Computed values

## uncovered (0001) face of cobalt, surface Co atom (bonded to 9 Co, and to Cl of the adsorbate; level with the adsorbate-free surface's top heavy atom; one of 3 alike) beside the adsorbed product of the step HfCl4 → HfCl3* + Cl*, coverage 1.19 per nm²
r2SCAN ΔSCF on r2SCAN+rVV10 geometries results
remark: its lab check passed, but had no case like this; the product may have lower forms; about the mean of a spin-split line
Co 2p3/2 binding energy shift relative to the substrate peak: -0.15 eV
initial-state term of ΔEB(Co 2p3/2) relative to the substrate line: -0.15 eV
final-state contribution to the Co 2p3/2 core-level shift relative to the substrate peak: 0.00 eV

## the reaction Mo((CH3)3CN)2(N(CH3)2)(NH3)* → Mo((CH3)3CN)2(N(CH3)2)* + NH3* on Mo/N-terminated β-Mo2N(001)
harmonic transition-state theory on rev-vdW-DF2 results
remark: this method missed its lab check on barriers; the program warned about an electronic state; the barrier may be too low, as DFT didn't follow the whole path
log10 of the forward rate constant in s⁻¹ at 200 °C: 11.0
log10 of the forward rate constant in s⁻¹ at 300 °C: 11.2
log10 of the forward rate constant in s⁻¹ at 400 °C: 11.4
log10(k_rev/s⁻¹) at 300 °C, per site at unit coverages: 4.9

## gaseous Cu(OtBu), name: (tert-butoxo)copper
ωB97M-V without VV10//ωB97X-D3(BJ) results
remark: not checked against measurements
mean static electronic polarisability: 12.2 Å3

## 4H-carborundum (P6_3mc, hexagonal), substitutional sodium impurity at the silicon site, 4H polytype, quasi-cubic (k) Si site, neutral, 3 unpaired electrons, 1e20 defects/cm³
PBEsol (partly with r2SCAN force constants) + T-matrix and Boltzmann transport results
remark: the same calculation in r2SCAN missed its lab check; leaves out scattering by the defect's spin or reorientation; the change in the bonds probably reaches beyond the atoms calculated; from a small supercell, whose images affect the defect strongly
mode-averaged phonon scattering rate at 2 THz due solely to defect-induced mass disorder: 0.0027 ns⁻¹
mode-averaged phonon scattering rate at 3 THz due solely to defect-induced mass disorder: 0.014 ns⁻¹
mode-averaged phonon scattering rate at 4 THz due solely to defect-induced mass disorder: 0.046 ns⁻¹
mode-averaged phonon scattering rate at 6 THz due solely to defect-induced mass disorder: 0.28 ns⁻¹
mode-averaged phonon scattering rate at 8 THz due solely to defect-induced mass disorder: 1.7 ns⁻¹
mode-averaged phonon scattering rate at 12 THz due solely to defect-induced mass disorder: 7.5 ns⁻¹

## Pd (palladium) (Fm-3m, cubic), interstitial nitrogen, most stable site, N taken from N2 gas
r2SCAN+rVV10 on rescaled r2SCAN geometries results
remark: the same calculation in r2SCAN missed its lab check on heats of solution; run without spin, though r2SCAN would give the crystal moments
heat of solution without zero-point correction: 1.19 eV
zero-point-corrected dissolution energy (zero-point term from r²SCAN): 1.20 eV

## hydroxylated α-cristobalite SiO2(101) with 4.9 single silanols per nm², reaction O-InMe2* + H2O + H2O → O-InMe(OH)* + CH4 + H2O (co-reactant's ligand exchange; following O-H* + InMe3 → O-InMe2* + CH4; the grafted In is bonded to one O and one OH of the surface), 1.63 nm² cell
r2SCAN+rVV10 results
difference in zero-point energy between the transition state and the adsorbed state: -0.17 eV
zero-point correction to ETS, with the separated reactants as the zero of energy: 0.06 eV
zero-point correction to the co-adsorption energy of both molecules before reaction: 0.23 eV
ΔZPE of reaction (separated reactants → separated products): 0.02 eV

## gaseous SiCl3(OH), name: trichloro(hydroxy)silane
ωB97M-V//ωB97X-D3(BJ) results
ΔE_relax (cation, neutral geometry → cation geometry): -0.59 eV

## IrSi (iridium monosilicide) (Pnma, orthorhombic), (101) facet, outer planes as cut: Ir2/Si/Si/Si at depths of 0.0/0.2/0.7/1.7 Å, axes: 5.6 × 3.3 × 6.3 Å
RPBE//rev-vdW-DF2 results
remark: not checked against measurements
workfunction: 4.5 eV
observed: IrSi (Pnma): work function = 5.08 eV (photoemission in UHV)

## solid LaF3 (P-3c1), etch reaction LaF3(s) + 2 Hacac(g) → LaF(acac)2(g) + 2 HF(g)
RPBE//r2SCAN+rVV10 results
remark: only r2SCAN+rVV10 has a lab check's verdict
overall energy of reaction per atom etched: 2.15 eV

## pristine α-Al2O3(0001), C atom (bonded to N and 3 C; one of 2 alike) of intact adsorbed SiH2(NHtBu)2, coverage 0.73 per nm²
PBEsol ΔSCF on r2SCAN+rVV10 geometries results
remark: its lab check passed, but had no case like this; partly dissociated, with a bond stretched by over 18%; a bond of the surface opens
C 1s binding energy (referenced to the vacuum level of the adsorbate-free surface, calibrated to one measured line): 291.21 eV

## ordered Hf0.5Zr0.5O2 (Pc, monoclinic), substitutional titanium impurity at the hafnium site, polar orthorhombic phase, Hf and Zr in alternate (001) planes, charge +1, spin 1/2, about C1 symmetry, nucleus: Hf with 7 O at 2.09 to 2.24 Å, 2.13 Å from the atom with the most spin
hybrid DFT (HSE06) results
remark: a lower, rearranged state exists
atomic spin population (Voronoi partitioning): -0.008 electrons
p-orbital spin population in the atom's PAW sphere: -0.001 electrons
Nd↑ − Nd↓ in the atom's PAW sphere: -0.007 electrons

## Zr5AgSb3 (P6_3/mcm, hexagonal)
DFT (r2SCAN) results
cell parameter a: 8.708 angstrom
c: 5.880 angstrom

## S in place of one Al atom in the top plane of the Al(111) surface, S relaxes off the site
r2SCAN+rVV10 on rescaled rev-vdW-DF2 geometries results
remark: the same calculation in rev-vdW-DF2 missed its lab check on pure metals; metastable, as the impurity lies lower away from the site
substitution energy of S for Al (S referenced to gas-phase H2S minus H2, Al to solid Al): -0.81 eV
seg. energy (ref. like site at depth 4.7 Å, negative favors this site): -1.53 eV

## gas-phase reaction GeMe3(OEt) → GeHMe3 + MeCHO
PBE0-D3(BJ) results
imaginary frequency of the transition state (absolute value): 513 cm^-1
C-H distance of the breaking bond at the TS: 1.313 angstrom
Ge-O distance of the breaking bond at the TS: 2.292 angstrom
transition-state Ge-H bond length (bond being formed): 1.752 angstrom

## amorphous indium gallium oxide (In:Ga = 3:1 in atomic ratio) with interstitial hydrogen, mean over samples
DD-PBE0 results
remark: a learned potential made the glass; not checked against measurements
charge transition level ε(+1/-1) below the CBM using the lowest-energy site of each charge state (-1 state restricted to the hydride): -0.87 eV

## a shorted capacitor of polar (Pca21) Hf0.5Zr0.5O2 (111) between Ru(0001) electrodes, 6 cation planes thick, ordered alloy, hcp Ru strained to fit the film, abrupt single-domain model, polarization counted from cubic fluorite, with 1 O added for each outermost cation at its top interface, polarized away from the top interface, planes counted from the interface that the polarization points away from
r2SCAN+rVV10 results
remark: not checked against measurements
layer-resolved out-of-plane cation–anion polar shift (cation layer 1): 0.22 angstrom
layer-resolved out-of-plane cation–anion polar shift (cation layer 2): 0.12 angstrom
layer-resolved out-of-plane cation–anion polar shift (cation layer 3): 0.14 angstrom
layer-resolved out-of-plane cation–anion polar shift (cation layer 4): 0.14 angstrom
layer-resolved out-of-plane cation–anion polar shift (cation layer 5): 0.14 angstrom
layer-resolved out-of-plane cation–anion polar shift (cation layer 6): 0.18 angstrom

## As substituting for Si at the Σ19 (331)[1-10] symmetric tilt grain boundary in diamond-cubic Si, substituting for Si 3.9 Å from the boundary plane, charge +1, one solute atom per 0.97 nm²
DFT (r2SCAN) results
remark: not checked against measurements; no finite-size charge correction
energy of the segregated solute minus that of the solute on a substitutional site in bulk Si: 0.00 eV

## bare TiN(100), reaction [CHO2]* + MoCl5 → Cl* + [CHO2]MoCl4* at a full inhibitor layer of HCOOH (bound by HCOOH → CHO2* + ½ H2; 5.6 per nm²), 1.78 nm² cell
rev-vdW-DF2//r2SCAN+rVV10 results
remark: not checked against measurements; its electronic state is in doubt
energy change of reaction from isolated reactants to adsorbed products: -1.03 eV

## RuAl6 (Cmcm, orthorhombic), r2SCAN structure, axes b < a < c
LAK + Boltzmann transport with a constant mean free path results
remark: the same calculation in r2SCAN missed its lab check; a component's sign depends on the scattering that is assumed; so anisotropic that a polycrystal's value can lie far from the mean
weak-field ordinary Hall coefficient at 295 K with the magnetic field along the a axis: -1.14 ×10⁻¹⁰ m³/C
weak-field ordinary Hall coefficient at 295 K with the magnetic field along the b axis: -3.78 ×10⁻¹⁰ m³/C
weak-field ordinary Hall constant at 295 K for a c-axis field (positive if hole-like): 12.9 ×10⁻¹⁰ m³/C
direction-averaged ordinary low-field Hall coefficient RH at 295 K (negative for electrons): 2.65 ×10⁻¹⁰ m³/C

## O in hcp Ti at the symmetric tilt grain boundary with boundary plane (10-12) and rotation axis [1-210], one solute atom per 0.81 nm²
RPBE results
remark: only its sign in r2SCAN was checked against measurements; the host has moments that may be an artifact
Rice-Wang embrittlement energy per solute atom, signed negative for embrittlers and positive for cohesion enhancers, solute not redistributed after cleavage: 0.20 eV

## gas-phase reaction Ir(acac)(cod) → Ir(CH3)(cod) + CH3C(O)CHCO, acac: acetylacetonate, cod: 1,5-cyclooctadiene
rev-vdW-DF2//PBE0-D3(BJ) results
remark: not checked against measurements
enthalpy change for the reaction at 298 K: 296.4 kJ/mol

## rutile TiO2 with 1 Ti replaced by Si in a supercell of 8 formula units, (101) film clamped to the lattice of RuO2, space group P-1, the ideal rutile cell's axes, single domain at 0 K and fixed strain
r2SCAN+rVV10 with PBEsol's Born charges and ε∞ results
remark: this method missed its lab check; undoped rutile TiO2 comes out much too soft
average total (electronic + ionic) dielectric constant: 95.5
out-of-plane static dielectric constant: 108
static dielectric tensor component εaa: 91.2
static permittivity εb: 78.4
static permittivity εc: 117

## *TaCl5 + *AlI2 → *TaCl4 + *AlClI2 on Al-terminated Al3Ta(110)
harmonic transition-state theory on RPBE//rev-vdW-DF2 results
log10 of the forward rate constant in s⁻¹ at 200 °C, per site at unit coverages: 9.3
log10 of the forward rate constant in s⁻¹ at 300 °C, per site at unit coverages: 9.8
log10 of the forward rate constant in s⁻¹ at 400 °C, per site at unit coverages: 10.2

## amorphous In-Ga-Zn-O (In:Ga:Zn = 3:1:1), Zn atom (bonded to 4 O; 2.71 Å from the defect) at interstitial H (charge -1; as a hydroxyl; nearest metals Ga at 2.4 Å, Zn at 2.7 Å, Ga at 2.8 Å, Zn at 2.8 Å and Zn at 3.0 Å)
HSE06 on r2SCAN geometries results
remark: such values missed their lab check; a learned potential made the glass; it may ionize in a larger cell; metals trap two of the electrons, and in HSE06 such forms are almost never as stable as charge +1; includes a lasting rearrangement of the glass
⁶⁷Zn quadrupole coupling constant (C_Q): -15.7 MHz

## gas-phase EI fragmentation BHBr + e⁻ → [BBr]⁺ + H + 2e⁻
B2GP-PLYP-D3(BJ)//ωB97X-D3(BJ) results
remark: not checked against measurements
thermodynamic energy threshold E_thr at 0 K: 12.32 eV

## clean (110) facet of W, reaction Mo(NtBu)2(NMe2)2 → Mo(NtBu)2(NMe2)* + NMe2* (Mo(NtBu)2(NMe2)2 = bis(tert-butylimido)bis(dimethylamido)molybdenum) at a full inhibitor layer of acetic acid (bound by AcOH → C2H3O2* + ½ H2; 7.4 per nm²), 1.48 nm² cell
rev-vdW-DF2//r2SCAN+rVV10 results
remark: not checked against measurements; from a constrained structure, not a true saddle; the inhibitors move aside, over an unknown barrier
energy of the transition state with respect to the separated reactants: 7.02 eV
ΔE‡ (from the adsorbed state): 7.59 eV
change in transition-state energy on inhibition, inhibited minus uninhibited, most favourable site on each surface: 11.77 eV

## Mo(N(CH3)2)4* → Mo(N(CH3)2)3* + N(CH3)2* on the Si-terminated Mo3Si(110) surface
r2SCAN+rVV10//rev-vdW-DF2 results
remark: this method puts whole depositions too far uphill; an adsorbed state has a lower form, perhaps behind a barrier
surface reaction energy ΔE, each adsorbate in its own cell: -3.18 eV

## aq. reaction producing SiH3(CH3) + SiF3(OH) from SiF3(CH2SiH3) + H2O, undissociated molecules at 1 mol/L in pure water, no explicit solvent
r2SCAN-D4/SMD//B3LYP-D4 results
remark: checked against only a few measurements
reaction Gibbs energy ΔrG at 25 °C: -86.6 kJ/mol

## near-interface C dangling bond with three Si back-bonds at Al2O3/4H-SiC(0001), 1.0 Å into the 4H-SiC from interface 2, the C face, (000-1), of 4H-SiC against Al2O3, total charge 0, reaction: among the atoms of C• + H2, a step that breaks C-H and Al-H and forms C-H, Al-H and Al-H
hybrid DFT (HSE06) results
remark: one path at one site in one model; a more direct path may be much lower; the dangling bond's spin starts on another atom; an end point may not be fully relaxed; more than one step, with one saddle converged; the path dips below its start; this method missed its lab check
forward activation energy: 0.22 eV

## otherwise bare Si(001)-2×1 with one Ge atom in the nearest like top site that isn't bonded to the site, reaction SiH2* → SiH* + H* (decomposition of an adsorbed fragment; the group's H moves to a surface Si atom that is bonded to its site) bridging neighbouring atoms of two dimers in one row (Si and Si), 2.36 nm² cell
RPBE//r2SCAN+rVV10 results
remark: not checked against measurements; the reference surface relaxed to a lower form
energy change of the reaction: 0.00 eV
reaction energy into the product at the optimal site identified: -0.43 eV

## V_O–S complex near the a-Al2O3/a-InGa3Zn2O8 interface, 0.3 Å into the amorphous InGa3Zn2O8 from interface 1
DFT (r2SCAN) results
remark: one site in one model; shallow levels aren't counted; includes a wider rearrangement of the stack
most stable defect charge state with the Fermi energy at the amorphous InGa3Zn2O8 valence-band edge: 3 e
q(EF = E_CBM), a-InGa3Zn2O8: 0.00 e

## wurtzite GaN doped with 8.33% Gd on the cation sites, (0001) film at -1% biaxial strain, one quasi-random Ga44Gd4N48 cell
DFT (LDA) results
remark: not checked against measurements
piezoelectric coupling coefficient kt^2: 2.3 %